1. USb2 (space group P4/nmm, no. 129): r2SCAN (remark: not the ground state) formation energy per atom -0.52 eV atom⁻¹; vs experimental value: formation enthalpy = -173.6 kJ/mol (298.15 K, direct reaction calorimetry)
2. C12H10CuN12 (space group P-1, no. 2), (001) plane strained biaxially by +0.75%: r2SCAN+D3(BJ) (remark: doubtful) directionally averaged hole effective mass (harmonic mean) 3.024 mₑ
3. In5C3N (space group P63mc, no. 186): r2SCAN V/N 16.8 Å^3/atom
4. Ca4Bi2O (space group I4/mmm): vdW-DF-C09 V/N 25.6 Å^3/atom
5. bismite (Bi2O3), +1% uniaxial deformation along [100]: r2SCAN V/N 16.6 Å^3/atom; vs experimental value: unstrained Bi2O3 (P21/c): volume = 16.51 Å³/atom (diffraction)
6. C6H2B2Cl2O4 (space group P-1), at 2 GPa: r2SCAN+D3(BJ) (remark: without LO-TO splitting) highest Γ-point phonon frequency 3279 cm^-1
7. HfTiCoIn (space group P4mm, no. 99), +2% uniaxial deformation along [110]: PBEsol V/N 16.8 Å^3/atom
8. Rh5Sn3 (space group Cmmm, no. 65): PET-MAD-S 1.6 (machine-learned potential) (remark: without LO-TO splitting) highest Γ-point phonon frequency 245 cm^-1
9. Cs3H2F (space group Cmcm, no. 63): PBEsol directionally averaged hole effective mass (harmonic mean) 0.797 mₑ, ΔE vs. I4/mmm order -1.272 meV atom⁻¹
10. AgNi2AlTe4 (space group I-42m, no. 121), at the lattice parameters of AgZn2AlTe4: PBEsol single-crystal elastic constant C33 46.89 GPa, single-crystal elastic constant C44 19.03 GPa, VRH Poisson's ratio 0.309, longitudinal wave speed cL in a polycrystal 3.172 km/s, polycrystalline transverse sound velocity 1.666 km/s, θD^el 180.8 K
11. Ca2CdPSb (space group Cmc21), -0.5% uniaxial strain along [100]: PET-OMat-S+D3(BJ) (machine-learned potential) V/N 25.8 Å^3/atom
12. SnSb2Te4 (space group R-3m): HSEsol computed band-gap energy 0.46 eV